hybrid DFT (HSE06) run on monoclinic magnesium cadmium zinc sulfide Mg3Cd2Zn3S8 (Pm), P substitutional on S (site 6 of 8), 1 in every 16 substituted (remark: doubtful: a missing or small moment may come from starting with too little spin, or none) finished: calculated widest gap near the Fermi level = 2.567 eV, calculated gap between filled and empty levels = 0.000 eV, net spin moment of the cell = 0.000 μB, largest spin moment on one atom = 0.000 μB
hybrid DFT (HSE06) run on copper aluminum telluride CuAlTe2, neutral Te vacancy defect (site 1 of 2) in a sheet, 36-site supercell finished: calculated widest gap near the Fermi level = 1.828 eV, calculated gap between filled and empty levels = 1.828 eV
hybrid DFT (HSE06) run on Ba5In4S7Te4 (Imm2), Ga substituting for In (next to 2 S), 1 in 8 finished: calculated widest gap near the Fermi level = 2.049 eV, calculated gap between filled and empty levels = 2.049 eV; vs lab value: undoped Ba5In4S7Te4 (Imm2): band gap 2.13 eV (optical absorption edge)
DSH run on Ba2WO5 (Pnma) finished: calculated widest gap near the Fermi level = 5.440 eV, calculated gap between filled and empty levels = 5.440 eV; vs lab value: band gap 3.9 eV (powder, UV-vis diffuse reflectance)
HSE06+D3(BJ) run on monoclinic hafnium tin sulfide HfSnS4 (C2/m), Sb substitutional on Sn, 1 in every 6 substituted finished: calculated widest gap near the Fermi level = 0.593 eV, calculated gap between filled and empty levels = 0.000 eV
hybrid DFT (HSE06) run on orthorhombic Sn2Ge3Si3 (Amm2), As substitutional on Sn, 1 in every 8 substituted finished: calculated widest gap near the Fermi level = 0.346 eV, calculated gap between filled and empty levels = 0.000 eV
HSE06+D3(BJ) run on trigonal hafnium zirconium platinum sulfide HfZrPtS6 (P3m1), neutral S vacancy defect (site 1 of 6), 36-site supercell (remark: doubtful: a hybrid seldom loses a moment, so this one has probably kept a false state from its start) finished: calculated widest gap near the Fermi level = 1.076 eV, calculated gap between filled and empty levels = 0.062 eV, net spin moment of the cell = 0.000 μB, largest spin moment on one atom = 0.023 μB
hybrid DFT (HSE06) run on trigonal scandium indium aluminum nitride ScIn3Al4N8 (P3m1), Pb substitutional on In (site 3 of 3), 1 in every 9 substituted finished: calculated widest gap near the Fermi level = 1.477 eV, calculated gap between filled and empty levels = 0.000 eV
DFT (PBEsol) run on monoclinic cadmium mercury zinc sulfide Cd2HgZn2S5 (Cm), neutral Zn vacancy defect (site 2 of 2), 30-site supercell finished: calculated widest gap near the Fermi level = 1.015 eV, calculated gap between filled and empty levels = 0.000 eV
hybrid DFT (HSE06) run on monoclinic In3Ga3PSb5 (Cm) finished: calculated widest gap near the Fermi level = 0.468 eV, calculated gap between filled and empty levels = 0.468 eV
HSE06+D3(BJ) run on Hf3TiS2Se6 (C2/m), neutral S vacancy, 36-atom cell finished: calculated widest gap near the Fermi level = 1.009 eV, calculated gap between filled and empty levels = 0.000 eV
hybrid DFT (HSE06) run on BiRhBr6, neutral Bi vacancy in a sheet, 32-atom cell finished: calculated widest gap near the Fermi level = 1.505 eV, calculated gap between filled and empty levels = 1.103 eV, net spin moment of the cell = 3 μB, largest spin moment on one atom = 0.349 μB
hybrid DFT (HSE06) run on triclinic In7P4Sb3 (P1) finished: calculated widest gap near the Fermi level = 0.401 eV, calculated gap between filled and empty levels = 0.401 eV
hybrid DFT (HSE06) run on monoclinic barium strontium calcium sulfide Ba2SrCaS4 (P2/m) finished: calculated widest gap near the Fermi level = 3.115 eV, calculated gap between filled and empty levels = 3.115 eV
DFT (LDA) run on cubic cesium tin fluoride Cs2SnF6 (Fm-3m), K substitutional on Cs, 25% K-doped finished: calculated widest gap near the Fermi level = 5.327 eV, calculated gap between filled and empty levels = 5.327 eV
HISS run on Sb4STe5, sheet finished: calculated widest gap near the Fermi level = 0.982 eV, calculated gap between filled and empty levels = 0.982 eV
HISS run on orthorhombic titanium vanadium oxide TiVO4 (Pca21), Cr substitutional on vanadium, 25% Cr-doped (remark: doubtful: the cells may differ in a second way, such as a distortion that only some of them made, so their differences needn't come from the stated change) finished: calculated widest gap near the Fermi level = 3.241 eV, calculated gap between filled and empty levels = 3.241 eV
r²SCAN+SOC run on hexagonal YSeF (P63/mmc), As substitutional on Se, 1 in every 8 substituted (remark: doubtful: the moment doesn't fit the electron count, so bands are partly filled on this k-mesh) finished: calculated widest gap near the Fermi level = 1.366 eV, calculated gap between filled and empty levels = 0.000 eV
SG4 run on rhombohedral KBiSSe (R3m), neutral Se antisite on the S site, 28-site supercell finished: calculated widest gap near the Fermi level = 1.211 eV, calculated gap between filled and empty levels = 1.211 eV
DFT (LDA) run on monoclinic WMoS2Te2 (Pm) finished: calculated widest gap near the Fermi level = 0.515 eV, calculated gap between filled and empty levels = 0.515 eV
DFT (r2SCAN) run on trigonal indium gallium aluminum nitride InGa5Al2N8 (P3m1), neutral N vacancy defect (site 3 of 8), 48-site supercell finished: calculated widest gap near the Fermi level = 1.528 eV, calculated gap between filled and empty levels = 0.000 eV
HISS run on rhombohedral barium aluminum tantalum oxide Ba2AlTaO6 (R-3m) finished: calculated widest gap near the Fermi level = 5.679 eV, calculated gap between filled and empty levels = 5.679 eV
hybrid DFT (HSE06) run on monoclinic Ga4PAsSb2 (Cm), Te substitutional on P (site 1 of 2), 1 in every 4 substituted finished: calculated widest gap near the Fermi level = 0.765 eV, calculated gap between filled and empty levels = 0.000 eV
hybrid DFT (HSE06) run on monoclinic scandium indium aluminum nitride Sc3InAl2N6 (Pm), Ti substitutional on Sc (site 2 of 3), 1 in every 6 substituted finished: calculated widest gap near the Fermi level = 1.554 eV, calculated gap between filled and empty levels = 0.000 eV
hybrid DFT (HSE06) run on rhombohedral manganese zinc tungsten oxide MnZn2WO6 (R3) (remark: not the ground state) finished: calculated widest gap near the Fermi level = 2.966 eV, calculated gap between filled and empty levels = 2.966 eV, largest spin moment on one atom = 4.366 μB
hybrid DFT (HSE06) run on Cs2HgI4 (P21), Br substituting for I (site 3 of 4), 1 in 16 finished: calculated widest gap near the Fermi level = 2.994 eV, calculated gap between filled and empty levels = 2.994 eV
mBEEF run on hexagonal Zn8CS7 (P63mc), pair in the far arrangement finished: calculated widest gap near the Fermi level = 2.822 eV, calculated gap between filled and empty levels = 0.000 eV
hybrid DFT (HSE06) run on SrScAgSSe2 (Cmcm) finished: calculated widest gap near the Fermi level = 1.909 eV, calculated gap between filled and empty levels = 1.909 eV
PBEsol+D3 run on monoclinic copper indium selenide CuIn5Se8 (C2), neutral In vacancy defect (site 2 of 4), 28-site supercell finished: calculated widest gap near the Fermi level = 0.296 eV, calculated gap between filled and empty levels = 0.000 eV; vs lab value: undoped CuIn5Se8 (phase not stated): band gap 1.32 eV (ordered vacancy compound)
DFT (PBEsol) run on monoclinic SnGe3O8 (P2/m), neutral O vacancy defect (site 4 of 4), 48-site supercell finished: calculated widest gap near the Fermi level = 0.958 eV, calculated gap between filled and empty levels = 0.958 eV
mBJ run on 3R-InSe, Ir substitutional on Se (site 1 of 2), 12.5% Ir-doped finished: calculated widest gap near the Fermi level = 0.377 eV, calculated gap between filled and empty levels = 0.000 eV; vs lab value: undoped InSe (rhombohedral, R3m): band gap 1.32 eV (indirect)
DFT (PBEsol) run on tetragonal LiBaOH (P4/nmm), Mg substitutional on Li, 1 in every 8 substituted finished: calculated widest gap near the Fermi level = 2.260 eV, calculated gap between filled and empty levels = 0.000 eV